Calculated properties

## Fe₃Li₃O₁₂U₂ (space group #119)
the learned potential PET-OMATPES, at its own relaxed structure and not DFT's results
MLIP-relaxed volume: 10.98 Å³/atom
MLIP formation energy (MLIP-relaxed structures): -2.354 eV/atom
energy relative to competing phases from a machine-learning potential at its own optimized geometries: 93 meV/atom

## KNbO₅RbSm (space group #129)
r²SCAN results
enthalpy of formation: -2.86 eV/atom

## YScNi2Si4 (space group Pmma)
r²SCAN results
mean atomic volume: 15.4 Å³/atom

## CuBeAs (space group F-43m)
r²SCAN results
magnetic moment per atom: 0.00 μ_B/atom

## KMnMoF6 (space group F-43m)
GGA-PBE results
enthalpy of formation: -2.42 eV/atom

## Al₄C₅Zr₂ (space group #166)
GGA-PBE results
density: 4.36 g/cc
decomposition energy (negative if stable): 34 meV/atom
cohesive energy of the solid: 6.32 eV/atom
DOS at EF: 0.19 per eV per atom

## BLiO₂ (space group #166)
HSE results
mean atomic volume: 10.5 Å³/atom
lab value: BLiO2 (P21/c): volume = 9.26 Å³/atom (diffraction)

## Ni₂Sc₂Si (space group #64)
r²SCAN results
mean atomic volume: 15.3 Å³/atom